WC gives Ti5NbC2N2 (space group C2, monoclinic) a calculated bandgap energy of 0.0 eV.

hybrid DFT (HSE06) gives Ti3HfO8 (space group Cmmm, orthorhombic) a calculated bandgap energy of 3.5 eV.

DFT (PBE) predicts that TaLaO4 (space group P-4m2, tetragonal) has a calculated bandgap energy of 2.1 eV.

DFT (PBE) predicts that BiZnK4As (space group R3m, rhombohedral) (under biaxial strain of -1% in the (10-10) plane) has a calculated bandgap energy of 0.5 eV.

r2SCAN+rVV10 gives SnPb4Se4Te (space group R3m, rhombohedral) a calculated bandgap energy of 0.5 eV. As measured, SnPb4Se4Te (alloy, Fm-3m) has a band gap of 0.14 eV (300 K, handbook value).

GLLB-SC gives InCu2ScO4 (space group P-3m1, trigonal) (+2% axial strain along [1-100] at fixed cross-section) a calculated bandgap energy of 2.0 eV.

DFT (PBE) predicts that AuTi (space group Pm-3m, cubic) (lattice parameters set to TiZn values) has a calculated bandgap energy of 0.0 eV.

DFT (PBE) predicts that NiAs-type BiNi has a calculated bandgap energy of 0.0 eV. Experimentally, it has a band gap of 0 eV (B8_1, a metal, no gap).

DFT (LDA) gives ZnMgO2 (space group R-3m, rhombohedral) a calculated bandgap energy of 2.8 eV. As measured, Mg0.5Zn0.5O (alloy) has a band gap of 4.5 eV (film).

DFT (r2SCAN) predicts that PbInS2 (space group P4/mmm, tetragonal) has a calculated bandgap energy of 0.0 eV.

GW (G0W0 from PBE) predicts that ScIn2GaO6 (space group R3) has a calculated bandgap energy of 3.4 eV.

PBE0@PBE predicts that AlGaZnO4 (space group Imma, orthorhombic) (under biaxial strain of +1.5% in the (100) plane) has a calculated bandgap energy of 5.6 eV.

DFT (LDA) gives In2GeSiO7 (space group Cm, monoclinic) a calculated bandgap energy of 2.3 eV.

HSE06@PBE predicts that Na2Si2Se5 (space group Cmcm, orthorhombic) (under biaxial strain of -1.5% in the (100) plane) has a calculated bandgap energy of 3.4 eV.

DFT (PBE) gives Cd3SSeTe (space group Cc) a calculated bandgap energy of 0.5 eV.

PBEsol0 gives TaNb2VO10 (space group Pm) (at 6 GPa) a calculated bandgap energy of 2.9 eV.

DFT (LDA) predicts that VPtGeSi (space group Pm, monoclinic) has a calculated bandgap energy of 0.0 eV.

DFT (PBEsol) gives TiSrN2 (space group P4/nmm, tetragonal) (at p = 5 GPa) a calculated bandgap energy of 0.6 eV. Experiment gives TiSrN2 (P4/nmm) at ambient pressure a band gap of 1.63 eV (polycrystal, optical absorption edge).

DFT (LDA) predicts that Al3ScO6 (space group P-3m1, trigonal) (-3% biaxial strain parallel to (0001), zero out-of-plane strain) has a calculated bandgap energy of 4.0 eV.

HSE06@PBE predicts that Li2SbTaO6 (space group R3) has a calculated bandgap energy of 4.8 eV.

DFT (r2SCAN) predicts that SnSi2C3 (space group Cm, monoclinic) (+1.5% biaxial strain parallel to (001), zero out-of-plane strain) has a calculated bandgap energy of 1.3 eV.

DFT (PBE) gives Al2GaYN4 (space group Pm, monoclinic) (lattice parameters set to InGaAl2N4 values) a calculated bandgap energy of 2.3 eV.

DFT (LDA) predicts that WMoGeSi3 (space group Amm2) (-1.5% uniaxial strain along [010]) has a calculated bandgap energy of 0.0 eV.

HSE06@PBE predicts that anatase-type SnO2 (under biaxial strain of -1.5% in the (100) plane) has a calculated bandgap energy of 3.5 eV. Experiment gives unstrained SnO2 (tetragonal, P42/mnm) a band gap of 3.6 eV.

HSE06+D3(BJ) predicts that GaN (under biaxial strain of -2% in the (0001) plane) has a calculated bandgap energy of 3.1 eV. Experimentally, unstrained GaN (hexagonal, P63mc) has a band gap of 3.4 eV.

DFT (PBEsol) predicts that BaCaZrNbO6 (space group F-43m) has a calculated bandgap energy of 0.0 eV.

HSE06@PBE gives Al3PAsSb (space group P3m1, trigonal) a calculated bandgap energy of 1.1 eV.

hybrid DFT (HSE06) predicts that bismuthinite (Bi2S3) (space group Pnma) (+1.2% biaxial strain in the (001) plane) has a calculated bandgap energy of 2.0 eV. In the lab, unstrained Bi2S3 (Pnma) shows a band gap of 1.3 eV (direct).

PBE0@PBE gives Nb2BiTaLi4O12 (space group R3, rhombohedral) (ε_[0001] = +3%, uniaxial) a calculated bandgap energy of 4.1 eV.

DFT (LDA) predicts that ZrSe3 (space group P21/m) has a calculated bandgap energy of 0.3 eV. As measured, it has an optical gap of 1.2 eV (ZrSe3 type, optical absorption).

DFT (PBE) predicts that TiO2 (space group P3121, trigonal) (ε_[0001] = +1.5%, uniaxial) has a calculated bandgap energy of 3.4 eV. In experiments on unstrained TiO2 (anatase, I41/amd), the band gap is 3.2 eV.

rev-vdW-DF2 gives AsF5 (space group I4/m, tetragonal) a calculated bandgap energy of 3.4 eV.